Calculated properties

Within PBEsol, PtNi3Al4 in P4/mmm, no. 123 (-1.5% uniaxial deformation along [110]) is found to have a lattice constant a of 2.865 Å, a lattice constant c of 12.01 Å, a density of 8.069 g/cm³, a mean distance to the nearest neighbour of 2.494 Å, a shortest distance from Al to its first shell of neighbours of 2.471 Å and a longest distance from Al to its first shell of neighbours of 2.865 Å.

Within PBEsol, SrFe2P4O14 in P-1, no. 2 ((001) in-plane biaxial strain of +3%, no out-of-plane cell relaxation) (remark: not the ground state) is found to have a hole mass (harmonic mean over directions) of 1.678 m_e, a largest spin moment on one atom of 4.068 μB, an energy relative to the unstrained cell of 12.11 meV/atom and a mean in-plane stress, positive in tension of 5.486 GPa.

PtPd2NiGe4 in Pm (+0.5% biaxial strain in the (001) plane) was studied in PBE, where its longest distance from Pd to its first shell of neighbours equals 2.990 Å and its strain normal to the (001) plane equals -0.567 %.

Within PBE, Ba2YCu5S6 in C2/m, no. 12 ((100) plane strained biaxially by +0.75%) is found to have a hole mass (harmonic mean over directions) of 0.777 m_e, an energy relative to the unstrained cell of 0.713 meV/atom and a mean in-plane stress, positive in tension of 0.836 GPa.

Within PBEsol, MoTiN2 in P-6m2, no. 187 is found to have a density of states within about 0.2 eV of the Fermi level of 0.578 states/eV per atom and a mean Fermi velocity of 2.676 10⁵ m/s.

α-MoB2 in P6/mmm (-3% biaxial strain in the (0001) plane, other dimensions held) was studied in r²SCAN, where its density of states within about 0.2 eV of the Fermi level equals 0.447 states/eV per atom, its mean Fermi velocity equals 7.092 10⁵ m/s, its energy relative to the unstrained cell equals 40.72 meV/atom and its mean in-plane stress, positive in tension equals -26.38 GPa.

Within SevenNet-l3i5 (machine-learned potential), CoNiSi in F-43m, no. 216 is found to have a bulk modulus of 177 GPa.

ordered Ge1.5Si1.5N4 in C2, no. 5 (-4.5% [001] uniaxial strain, lateral dimensions fixed) was studied in HSE06@PBE, where its calculated band gap equals 4.6 eV.

Within PET-OMat-S (machine-learned potential), TaVWN3 in Amm2, no. 38 (+2.4% uniaxial deformation along [001]) is found to have a volume of 10 Å³ per atom.

Within TPSS, PtSTe in P-6m2 is found to have a density of states within about 0.2 eV of the Fermi level of 0.553 states/eV per atom.

YAl3O6 in C2/m, no. 12 was studied in PBEsol (remark: doubtful), where its hole mass (harmonic mean over directions) equals 1.797 m_e.

Within r²SCAN, α-quartz SiO2 in P3221 (-0.5% biaxial strain in the (0001) plane) is found to have a volume of 13 Å³ per atom. When unstrained SiO2 (P3221) is measured, the volume is 12.55 Å³/atom (diffraction).

Within PBEsol, Cu2GeSe3 in Cc, no. 9 is found to have an energy relative to the Imm2 order of 1.560 meV/atom.

Within PBE+rVV10L, Al4Se3S in P3m1 (remark: doubtful: it includes the strain energy of another functional's geometry) is found to have an energy of formation of -0.7 eV per atom.

Within LDA, NaNO2 in Imm2 (+1.6% uniaxial strain along [010]) (remark: without LO-TO splitting) is found to have a top optical phonon of 1364 cm⁻¹. As measured, unstrained NaNO2 (ferroelectric, Imm2) has a highest zone-centre phonon of 1320 cm⁻¹ (298 K, A1 internal mode nu1, only TO modes listed).

Within HSE06, rocksalt MgTe is found to have a calculated band gap of 1.1 eV. When MgTe (zincblende, F-43m) is measured, the band gap is 3.4 eV (direct, low temperature).

Within PBEsol, ordered Sn0.125Si0.375Ge0.5 in Amm2, no. 38 (+1.2% uniaxial deformation along [010]) is found to have a volume of 23 Å³ per atom.

Pt2GaSb in Pmn21 (+2.4% biaxial strain in the (001) plane) was studied in PBEsol, where its calculated band gap equals 0.0 eV.

HfNbN2 in Ama2, no. 40 was studied in r²SCAN, where its energy of formation equals -1.6 eV per atom.

Within PET-MAD-S 1.6 (machine-learned potential), WTiS4 in Imma (at 20 GPa) is found to have a volume of 15 Å³ per atom.

Within PBE, Ba3WS6 in Fm-3m, no. 225 (remark: doubtful: the gap is so narrow that the bands may be crossed or inverted) is found to have a calculated band gap of 0.1 eV.

Within PBE, TlI-type TlCl in Cmcm is found to have a static permittivity of 21. In the lab, TlCl (phase not stated) shows a static permittivity of 31.9 (298 K, static field).

Within PBEsol, Pb2SnTiO6 in P4mm, no. 99 ((001) in-plane biaxial strain of +2%, no out-of-plane cell relaxation) is found to have an energy relative to the unstrained cell of 10.62 meV/atom and a mean in-plane stress, positive in tension of 6.104 GPa.

HfSi in Cmmm, no. 65 (at the lattice parameters of TiSi) was studied in PBEsol, where its mean distance to the nearest neighbour equals 2.617 Å and its mean distance from the Hf site to its 12 nearest neighbours equals 2.720 Å.